Simulation summary

crystal & symmetry & case & method & calculated band gap [eV] & experiment \\
\hline
UCo2Ni2Pb & Imm2 & - & DFT (PBEsol) & 0.00 & - \\
BaCrO4 & I41/a & at 10 GPa & B1WC & 4.01 & BaCrO4 (Pnma) at ambient pressure: optical gap 2.63 eV (at an unstated temperature) \\